DFT results

| compound | space group | system | method | remark | result | lab value |
|---|---|---|---|---|---|---|
| Al2PSb | R3m | at 2 GPa | GGA-PBEsol | - | V/N 24 Å^3/atom | - |
| dicobalt phosphide | Fm-3m | - | MACE-MPA-0 (machine-learned potential) | without LO-TO splitting | maximum zone-center phonon frequency (no LO-TO splitting) 393 cm⁻¹ | - |
| nickel diarsenide | Fm-3m | uniaxially strained by +0.5% along [110] | GGA-PBEsol | without LO-TO splitting | maximum zone-center phonon frequency (no LO-TO splitting) 178 cm⁻¹ | - |
| germanium monosulfide | R3m | - | GGA-PBE | - | V/N 21 Å^3/atom | GeS (Pnma): volume = 20.48 Å³/atom (diffraction) |